In experiments on unstrained SiC (3C, F-43m), the smallest direct gap is 6.0 eV (298 K). Calculations on 36H-SiC in P3m1 (+1% biaxial strain in the (0001) plane, other dimensions held) with hybrid DFT (HSE06) yield a calculated min. direct gap of 3.927 eV.

With hybrid DFT (HSE06), we obtain for Ag2CdZrSSe3 in Amm2 a calculated energy gap of 1.53 eV.

With LAK, we obtain for fcc Pt (-2.4% strain applied along the [001] axis) a density of electronic states g(E) within roughly 0.2 eV on either side of the Fermi level of 1.847 states/eV per atom, an average vF of 4.024 10⁵ m/s, a strain energy per atom of 1.414 meV/atom and a stress along the uniaxial loading direction (positive for tension) of -1.586 GPa.

With DFT (r2SCAN), we obtain for SnSrCu2Se4 in I-42m, No. 121 (under an applied pressure of 2 GPa) a volume strain εV of -5.267 %.

Calculations on SnTiZrPb3O9 in Cm, No. 8 (biaxially strained by -0.5% in the (010) plane) with DFT (r2SCAN) yield a directional harmonic mean hole mass ⟨1/mh*⟩⁻¹ of 0.720 m0, a strain energy per atom of 0.532 meV/atom and an average in-plane normal stress (+ tensile, − compressive) of -1.137 GPa.

With DFT-PBEsol, we obtain for Al3Cu2PtCo2 in Pmm2, No. 25 a density of electronic states g(E) within roughly 0.2 eV on either side of the Fermi level of 0.472 states/eV per atom.

Calculations on hexagonal La2O3 in P-3m1, No. 164 (+3.6% [0001]/[1-100] shear strain) with PET-OMAD-S (machine-learned potential) (remark: doubtful: it relaxed to a cell whose proportions differ from the given one's by over 8%) yield a strain energy per atom of 4.504 meV/atom and a shear stress τ of 2.451 GPa.

With HSE06+D3, we obtain for POI3 in Pmn2_1, No. 31 an average volume per atom of 40.9 Å³ per atom.

Calculations on Ta3CP in Cmcm, No. 63 with SevenNet-l3i5 (machine-learned potential) yield an arithmetic mean of the Voigt and Reuss shear moduli of 78.32 GPa, an isotropic Young's modulus in the Voigt–Reuss–Hill (VRH) scheme of 209.6 GPa, a Poisson's ratio νH in the Hill approximation of 0.338, a longitudinal sound velocity vl (polycrystalline) of 4.840 km s⁻¹, an isotropic aggregate VS of 2.395 km s⁻¹ and a Debye temperature from elastic constants of 330.2 K.

With DFT (r2SCAN), we obtain for W2Nb2CN2 in C2, No. 5 (C2-ordered) a formation energy from the elements of -0.53 eV atom⁻¹.

Calculations on CuRh5Mn2 in I4/mmm, No. 139 with mBEEF (remark: not the ground state) yield a density of electronic states g(E) within roughly 0.4 eV on either side of the Fermi level of 1.026 states/eV per atom, a spin polarization near the Fermi level of -6.72 % and a largest atomic spin magnetic moment of 3.711 μB.

Calculations on Sr3Pb3N2Bi2 in P-3m1, No. 164 (under an applied pressure of 1 GPa) with DFT (r2SCAN) yield an average volume per atom of 27.5 Å³ per atom.

With DFT (r2SCAN), we obtain for Sc2MgSiN4 in I-42m, No. 121 an average electron effective mass of 0.85 m0.

When Ga2CdO4 (Fd-3m) is measured, the band gap is 3.5 eV (powder, diffuse reflectance). Calculations on Ga2CdO4 in R3m, No. 160 with r2SCAN+D3(BJ) yield a calculated energy gap of 1.49 eV.

With PET-MAD-S 1.6+D3(BJ) (machine-learned potential), we obtain for Lu2CCl2 in R-3m (at 2 GPa) an average volume per atom of 19.1 Å³ per atom.

With DFT-PBEsol, we obtain for PbNiH6 in R-3m, No. 166 (biaxially strained by +1.2% in the (10-10) plane) an average volume per atom of 8.8 Å³ per atom.

Calculations on SnTa2S6 in C2/m, No. 12 with rev-vdW-DF2 yield a density of electronic states g(E) within roughly 0.4 eV on either side of the Fermi level of 0.151 states/eV per atom.

Calculations on Mn3ScS4 in R-3m, No. 166 with AM05 yield a magnetic moment per atom of 0.00 μB/atom.

In the lab, TaRh (phase not stated) shows a band gap of 0 eV (a metal, no gap). With SCAN, we obtain for TaRh in Pnma a calculated energy gap of 0.00 eV.

Calculations on AlNb3Hf2N6 in Amm2, No. 38 with DFT (r2SCAN) yield a formation energy from the elements of -1.32 eV atom⁻¹.

With DFT (r2SCAN), we obtain for BeO in P42/mnm a lowest zone-center optical phonon frequency (negative if imaginary) of 189.1 cm-1.

With PBEsol+DMFT, we obtain for Pt9MnZr2 in P4/mmm, No. 123 a calculated energy gap of 0.00 eV.

Experiment gives Rh3CeB (Pm-3m) a volume of 14.56 Å³/atom (diffraction). Calculations on Rh3CeB in Pm-3m, No. 221 with DFT-PBEsol yield an average volume per atom of 14.6 Å³ per atom.

With DFT (r2SCAN), we obtain for CoFe2B2 in Immm, No. 71 (remark: doubtful: it includes the strain energy of another functional's geometry) a formation energy from the elements of -0.15 eV atom⁻¹.

Calculations on Pd4FeMn3 in P2/m, No. 10 (biaxially strained by -0.5% in the (001) plane) with PBEsol+DMFT yield a highest long-lived on-site d-electron moment in the paramagnetic (PM) phase of 3.926 μB and a max. instantaneous d moment of 4.017 μB.

With DFT (r2SCAN), we obtain for NiCo4Fe in P6/mmm, No. 191 (at the lattice parameters of FeCo4Pt) a density of electronic states g(E) within roughly 0.2 eV on either side of the Fermi level of 0.778 states/eV per atom, a spin polarization near the Fermi level of -63.28 %, a largest atomic spin magnetic moment of 3.074 μB and a mL (most magnetic element) of 0.063 μB.

With DFT (r2SCAN), we obtain for InAu5 in P2/m, No. 10 an average volume per atom of 18.1 Å³ per atom.

With r2SCAN+rVV10, we obtain for PtS2Cl6 in P-1, No. 2 (under an applied pressure of 1 GPa) (remark: doubtful) an average electron effective mass of 0.76 m0.

Measurements on UPSe (P4/nmm) find a = 3.951, c = 8.185 Å (X-ray powder diffraction). With DFT-PBEsol, we obtain for UPSe in P4/nmm, No. 129 a unit-cell parameter a of 3.822 Å, a lattice constant c of 8.090 Å, a density of 9.779 g/cm^3 and a mean nearest-neighbour distance of 2.790 Å.

With optPBE-vdW, we obtain for Mg6FeGe2 in P-62m, No. 189 a formation energy from the elements of -0.04 eV atom⁻¹.

With DFT (r2SCAN), we obtain for Sc3In2N5 in Immm (-1.5% biaxial strain in the (100) plane) a distance from Sc to its farthest first-shell neighbor of 2.282 Å and a lattice strain perpendicular to the (100) planes of 0.804 %.

With BLYP, we obtain for Ga2B2N3Sb in R3m a density of electronic states g(E) within roughly 0.2 eV on either side of the Fermi level of 0.116 states/eV per atom.